PET-OMAD-S (machine-learned potential) run on trigonal CSi3 (#156) finished: volume = 14 Å³ per atom
PBEsol run on InP, (111) biaxial strain, ε = -0.75% finished: theoretical smallest direct gap = 0.581 eV [measured: unstrained InP (cubic (-43m), F-43m): band gap = 1.35 eV]
LDA run on cubic Be5Co (#216) finished: density of states within about 0.2 eV of the Fermi level = 0.437 states/eV per atom, shear modulus (Hill average) = 146.8 GPa, Young's modulus (Hill average) = 339.2 GPa, elastic constant C11 = 346.9 GPa, elastic constant C12 = 72.90 GPa, elastic constant C44 = 153.6 GPa
PET-OMAD-S (machine-learned potential) run on half-Heusler MgPdSb (F-43m) (remark: without LO-TO splitting) finished: highest zone-center phonon frequency = 224 cm⁻¹
PBEsol run on tetragonal ScCo2Si2 (#139) (remark: without LO-TO splitting) finished: highest zone-center phonon frequency = 490 cm⁻¹
r²SCAN run on cubic HgF2 (#225), uniaxially strained by -1.6% along [111] finished: lattice constant a = 5.560 Å, density = 9.222 g/cm³, mean distance to the nearest neighbour = 2.375 Å, shortest distance from F to its first shell of neighbours = 2.375 Å, longest distance from F to its first shell of neighbours = 2.418 Å, mean transverse strain = 0.764 % [measured: unstrained HgF2 (fluorite type, Fm-3m): a = 5.54 Å]
PBEsol run on antifluorite Na2S, (001) biaxial strain, ε = -1% finished: theoretical band gap = 2.5 eV
PBE run on beta-cristobalite SiO2 (I-42d), -1% uniaxial strain along [001] finished: hole mass (harmonic mean over directions) = 3.240 m_e
BLYP run on B1 ScSb, at 4.5 gigapascals finished: volume = 25 Å³ per atom [measured: ScSb (Fm-3m) at ambient pressure: volume = 24.87 Å³/atom (diffraction)]
PBE run on β-CoAl finished: volume = 12 Å³ per atom
r²SCAN run on hexagonal Hf3MoN4 (#187) finished: elastic constant C33 = 544.7 GPa, elastic constant C44 = 83.16 GPa, Poisson's ratio (Hill average) = 0.304, longitudinal speed of sound in a polycrystal = 6.016 km/s, transverse speed of sound in a polycrystal = 3.192 km/s, elastic Debye temperature = 474.7 K
HSE06 run on half-Heusler LiAlSi, (110) biaxial strain, ε = -1% finished: theoretical band gap = 0.4 eV
PW91 run on tetragonal NaAlGe (#129) (remark: doubtful) finished: density of states within about 0.2 eV of the Fermi level = 0.141 states/eV per atom
AM05 run on orthorhombic CaPd2P2 (#69) finished: density of states within about 0.4 eV of the Fermi level = 0.365 states/eV per atom
PBEsol+D3(BJ) run on tetragonal Ga3AlP4 (#121) finished: volume = 20 Å³ per atom
PBEsol run on trigonal Ti2PtAl (#156) finished: density of states within about 0.2 eV of the Fermi level = 0.754 states/eV per atom, mean Fermi velocity = 2.520 10⁵ m/s, shear modulus (Hill average) = 62.95 GPa, Young's modulus (Hill average) = 165.5 GPa, elastic constant C11 = 210.1 GPa, elastic constant C12 = 117.5 GPa
PBEsol run on NbP (P-6m2) finished: bulk modulus = 199 GPa [measured: NbP (I41md): bulk modulus = 207 GPa (synchrotron XRD in a diamond anvil cell)]
PBE run on 3C-SiC, uniaxially strained by -2.4% along [110] finished: theoretical band gap = 1.1 eV [measured: unstrained SiC (cubic 3C zincblende, F-43m): band gap = 2.4 eV]
PBEsol run on Nb2AlC MAX phase (P63/mmc), +3.6% uniaxial strain along [0001] finished: volume = 15 Å³ per atom
revPBE run on rocksalt LiI, uniaxially strained by +2% along [001] finished: theoretical smallest direct gap = 4.548 eV [measured: unstrained LiI (rock salt, Fm-3m): band gap = 6.1 eV (mostly low-temperature values)]
PBE run on B1 HfC finished: volume = 13 Å³ per atom
PBEsol run on tetragonal TiCd (#129) finished: volume = 18 Å³ per atom [measured: volume = 18.88 Å³/atom (diffraction)]
PBEsol run on monoclinic TaAs2 (#12) finished: bulk modulus = 147 GPa
PBEsol run on MgO (Fm-3m) finished: volume = 9 Å³ per atom [measured: volume = 9.34 Å³/atom (296 K, diffraction)]
PET-OMAD-S (machine-learned potential) run on In3GaAs4 (P-4m2) finished: bulk modulus = 54 GPa
PET-OMat-S (machine-learned potential) run on rhombohedral CaCAs2 (#166) (remark: without LO-TO splitting) finished: highest zone-center phonon frequency = 1086 cm⁻¹
PBEsol run on trigonal GaAlN2 (#156), (0001) biaxial strain, ε = +1.2% finished: elastic constant C13 = 91.97 GPa, elastic constant C33 = 353.4 GPa, elastic constant C44 = 99.62 GPa, energy relative to the unstrained cell = 4.029 meV/atom, mean in-plane stress, positive in tension = 5.086 GPa, Poisson's ratio (Hill average) = 0.246
r²SCAN run on NbSiAs (P4/nmm), +2% biaxial strain in the (001) plane, other dimensions held finished: density of states within about 0.2 eV of the Fermi level = 0.230 states/eV per atom, Drude plasma energy (mean over directions) = 2.078 eV, Drude plasma energy (in the basal plane) = 2.076 eV, Drude plasma energy (along c) = 2.082 eV, resistivity times mean free path, ρλ (mean over directions) = 49.38 10⁻¹⁶ Ω m², resistivity times mean free path, ρλ (in the basal plane) = 48.24 10⁻¹⁶ Ω m²
PBEsol run on α-Ta2C finished: resistivity times mean free path, ρλ (in the basal plane) = 24.41 10⁻¹⁶ Ω m², resistivity times mean free path, ρλ (along c) = 19.81 10⁻¹⁶ Ω m²
CHGNet 0.3.0 (machine-learned potential) run on trigonal Ag3Ga (#164) finished: volume = 18 Å³ per atom
LDA run on C11b Hf2Cu finished: density of states within about 0.2 eV of the Fermi level = 0.490 states/eV per atom, mean Fermi velocity = 4.447 10⁵ m/s
PET-OMAD-S (machine-learned potential) run on tetragonal Ni2ZrSi2 (#139) (remark: without LO-TO splitting) finished: highest zone-center phonon frequency = 494 cm⁻¹